DFT results

Task: estimate the GLLB-SC result for MgTl2CdF6 (space group P4/mmm) (at 12 GPa).
Answer: electron effective mass 0.49 m_e

In the lab, SrZrO3 (Pnma) shows a volume of 13.79 Å³/atom (diffraction).
Task: estimate the MACE-MPA-0 (machine-learned potential) result for SZO (SrZrO3) (space group R-3c).
Answer: volume 14.4 Å³/atom

Q: What does HSE give for CaAuAs (space group I41md) (remark: doubtful: it includes the strain energy of another functional's geometry)?
A: The energy relative to the P-6m2 structure is 39.71 meV/atom.

Task: estimate the r²SCAN result for BiFeO3 (space group P4mm) (+2.4% uniaxial strain along [110]).
Answer: theoretical band gap 1.54 eV

Task: estimate the HSEsol result for C3H5N9 (space group P-1) (ε_biax = +3% in the (001) plane, all other strains zero).
Answer: theoretical smallest direct gap 4.869 eV and hole mass (harmonic mean over directions) 5.577 m_e

When Sr2MnReO6 (double perovskite, P21/c) is measured, the saturation moment per atom is 0.28 μB (4.2 K, at 5 T).
Q: What does AM05+SOC give for Sr2MnReO6 (space group Fm-3m) (remark: doubtful)?
A: The magnetic moment is 0.26 μB/atom.

Q: What does r²SCAN give for KVBr6 (space group F-43m)?
A: The median energy of the optical transitions is 1.290 eV.

Q: What does LDA give for ZnGa2HfO6 (space group P-6m2)?
A: The theoretical band gap is 0.00 eV.